DFT results

1. Ag3GaSnO5 (P31m): r²SCAN+rVV10 density 7.40 g/cm³, energy above competing phases 48 meV/atom, cohesive energy 4.20 eV/atom
2. Ba2YMoO6 (Fm-3m): DFT-r2SCAN largest atomic moment 0.52 μB, magnetisation 0.08 T, lead of parallel spins over the best other order 25 meV per magnetic atom
3. BaCo2NbN3 (P-4m2): DFT-r2SCAN calculated band gap 0.00 eV
4. Ti3Mn6Al2Si2 (R-3m): DFT-PBEsol volume 12.1 Å³/atom
5. Hf2Co2Al (P4/mbm): DFT-r2SCAN volume 16.0 Å³/atom
6. Ba3RhSe5 (P21/c): DFT-r2SCAN density 5.37 g/cm³, energy above competing phases 44 meV/atom, cohesive energy 4.41 eV/atom, states at Fermi level 0.16 per eV per atom
7. IrMo3O12 (P1): r²SCAN+U volume 13.0 Å³/atom
8. NaCuMnSe2 (P3m1): DFT-r2SCAN magnetisation with spins free to turn 0.00 T, net moment per magnetic atom with spins free to turn 0.00 μB
9. Co6B (P2/c): DFT-r2SCAN density 8.71 g/cm³, energy above competing phases 38 meV/atom, cohesive energy 4.98 eV/atom, states at Fermi level 0.64 per eV per atom
10. W4Zn3 (R-3m): DFT-r2SCAN volume 15.2 Å³/atom
11. brookite TiO2 (Pbca): r²SCAN+rVV10 volume 10.7 Å³/atom; vs experimental value: volume 10.72 Å³/atom (diffraction)
12. CuMnOSe (Pmmn): DFT-r2SCAN (remark: the magnetic order is undecided) largest atomic moment 3.56 μB, magnetisation 0.00 T, size of the spin polarisation at Fermi level 0.00 %, lead of parallel spins over the best other order -3 meV per magnetic atom
13. KVO3 (Pbcm): DFT-r2SCAN bulk modulus 32 GPa; vs experimental value: bulk modulus 84.7 GPa (single crystal, isothermal, linear P-V fit, single-crystal XRD)
14. Ba2CaTeO6 (Fm-3m): r²SCAN+rVV10 net moment 0.00 μB/atom
15. CsFeSe2 (C2/m): r²SCAN+rVV10 largest atomic moment 3.33 μB, magnetisation 0.00 T, lead of parallel spins over the best other order -529 meV per magnetic atom
16. TcAs3 (Pnma): DFT-HSE06 energy of formation -0.29 eV/atom
17. Y4Co19Ir (Amm2): DFT-r2SCAN volume 14.1 Å³/atom
18. Cr2Mn3H5 (I4/mmm): DFT-r2SCAN energy of formation 0.00 eV/atom
19. Cr4CoAl3 (P4/mmm): DFT-r2SCAN density 5.58 g/cm³, energy above competing phases 44 meV/atom, cohesive energy 3.90 eV/atom, states at Fermi level 0.34 per eV per atom
20. Cu2CdSiTe2Se2 (Fmm2), (001) surface: DFT-r2SCAN surface energy 0.30 J/m2
21. Y2MnBBi (P2): r²SCAN+rVV10 (remark: the magnetic order is undecided) net moment 0.22 μB/atom
22. Co2Sb2O5 (Pnnm): r²SCAN+U+rVV10 net moment 0.00 μB/atom
23. CaLa2ZrSe6 (Pnnm): r²SCAN+rVV10 density 5.65 g/cm³, energy above competing phases 41 meV/atom, cohesive energy 5.40 eV/atom
24. Ba5Ta2W2O13 (Cmcm), (010) surface: DFT-r2SCAN surface energy 0.51 J/m2